{"formula": "Te2SO7", "sg": "Pmn21, orthorhombic", "xc": "r²SCAN+D4", "energy of formation [eV/atom]": -1.22}
{"formula": "K2TaNbO6", "sg": "Amm2, orthorhombic", "xc": "r2SCAN meta-GGA", "energy of formation [eV/atom]": -2.85}
{"formula": "Ca2In2AlAs3Te", "sg": "P63mc, hexagonal", "xc": "r²SCAN+rVV10", "energy of formation [eV/atom]": -0.94}
{"formula": "scheelite SrWO4", "sg": "I41/a", "xc": "r2SCAN meta-GGA", "energy of formation [eV/atom]": -2.89, "experimental value": "formation enthalpy = -1639 kJ/mol (298 K, Barin's thermochemical tables)"}
{"formula": "GaSi2O4(AsO4)", "sg": "P32, trigonal", "xc": "r²SCAN+rVV10", "energy of formation [eV/atom]": -2.31}
{"formula": "BaIn2GeN4", "sg": "I-42m, tetragonal", "xc": "r²SCAN+rVV10", "energy of formation [eV/atom]": -0.34}
{"formula": "ThAu2Al2", "sg": "P4/nmm, tetragonal", "xc": "r2SCAN meta-GGA", "energy of formation [eV/atom]": -0.77}
{"formula": "Pd4Pt4Sn", "sg": "I4/mmm, tetragonal", "xc": "r2SCAN meta-GGA", "energy of formation [eV/atom]": -0.24}
{"formula": "Ta8W7Au6", "sg": "I4/mmm, tetragonal", "xc": "r2SCAN meta-GGA", "energy of formation [eV/atom]": -0.12}
{"formula": "ThB2", "sg": "P6/mmm", "xc": "r2SCAN meta-GGA", "energy of formation [eV/atom]": -0.48}
{"formula": "Ti8ON7", "sg": "Fm-3m, cubic", "xc": "r2SCAN meta-GGA", "energy of formation [eV/atom]": -2.06}
{"formula": "Tl11CuPa4F32", "sg": "Pm, monoclinic", "xc": "PBE0", "energy of formation [eV/atom]": -2.95}
{"formula": "Bi2TiO5", "sg": "P21, monoclinic", "xc": "r2SCAN meta-GGA", "energy of formation [eV/atom]": -2.03}
{"formula": "AcRu2Ge2", "sg": "Pnma", "xc": "r2SCAN meta-GGA", "energy of formation [eV/atom]": -0.47}
{"formula": "Na2VSi2O7", "sg": "C2/c", "xc": "r²SCAN+U", "energy of formation [eV/atom]": -2.71}
{"formula": "CdSe2O5", "sg": "C2/c", "xc": "r²SCAN+rVV10", "energy of formation [eV/atom]": -1.02, "experimental value": "CdSe2O5 (phase not stated): formation enthalpy = -827.7 kJ/mol (298 K, approximate, derived from dissolution enthalpy, acid solution calorimetry)"}